Computed values

With DFT (r2SCAN), we obtain for Sc3IrC4 [Immm, No. 71] a formation energy of -0.62 eV per atom.

Calculations on vacancy-ordered double perovskite Rb2PtBr6 [Fm-3m] with DFT (r2SCAN) yield a formation energy of -1.20 eV per atom.

Calculations on Tl2Pb2O3 [I213, No. 199] with r2SCAN+rVV10 yield a formation energy of -0.94 eV per atom.

Calculations on ZrIrSb [F-43m, No. 216] with r2SCAN+rVV10 yield a formation energy of -1.09 eV per atom.

Calculations on AuCN [P6mm] with optB86b-vdW yield a formation energy of 0.38 eV per atom.

With DFT (r2SCAN), we obtain for Cs3In4Ga4Sn [I-4m2, No. 119] a formation energy of -0.17 eV per atom.

With DFT (r2SCAN), we obtain for AgReO4 [P-1] a formation energy of -1.39 eV per atom. Experiment gives AgReO4 (I41/a) a formation enthalpy of -736.4 kJ/mol.

With DFT (r2SCAN), we obtain for BaSrMg4 [P63mc, No. 186] a formation energy of -0.10 eV per atom.

Calculations on Rh2CdIn [P4/mmm] with DFT (r2SCAN) yield a formation energy of -0.38 eV per atom.

Calculations on TiO(SeO3) [P21/c] with r2SCAN+rVV10 yield a formation energy of -2.04 eV per atom.

Calculations on Mg2ScSbO6 [R3, No. 146] with DFT (r2SCAN) yield a formation energy of -2.75 eV per atom.

Calculations on Mg4ScO4N [Pmmn, No. 59] with DFT (r2SCAN) yield a formation energy of -2.77 eV per atom.

Calculations on LiGaGe6Te2 [P3m1, No. 156] with DFT (r2SCAN) yield a formation energy of -0.20 eV per atom.

With DFT (r2SCAN), we obtain for zinc-blende MnSe [F-43m] a formation energy of -0.94 eV per atom. Experimentally, MnSe (α, Fm-3m) has a formation enthalpy of -177.9 kJ/mol (298 K).

Calculations on LiCdGa [Cmcm, No. 63] with DFT (r2SCAN) yield a formation energy of -0.19 eV per atom.

Calculations on NaGaO2 [Pna21, No. 33] with r2SCAN+rVV10 yield a formation energy of -2.09 eV per atom.

Calculations on AgZnAl [P-3m1, No. 164] with DFT (r2SCAN) yield a formation energy of 0.00 eV per atom.

With hybrid DFT (HSE06), we obtain for KNaS2O3 [P-3m1, No. 164] a formation energy of -1.48 eV per atom.

With rev-vdW-DF2, we obtain for Sr2IrN3 [Immm, No. 71] a formation energy of -0.49 eV per atom.

Calculations on SrPd3Be2 [P6/mmm, No. 191] with DFT (r2SCAN) yield a formation energy of -0.60 eV per atom.

With DFT (LDA), we obtain for CuTh2Te6 [Pm] a formation energy of -0.83 eV per atom.

With r2SCAN+rVV10, we obtain for NaAlSiO4 [P21, No. 4] a formation energy of -2.96 eV per atom. In experiments on NaAlSiO4 (nepheline, P63), the formation enthalpy is -2092.1 kJ/mol (298.15 K).

With DFT (r2SCAN), we obtain for half-Heusler MgCuBi a formation energy of -0.15 eV per atom.

With DFT (r2SCAN), we obtain for Ga2Al4O9 [C2/c, No. 15] a formation energy of -2.89 eV per atom.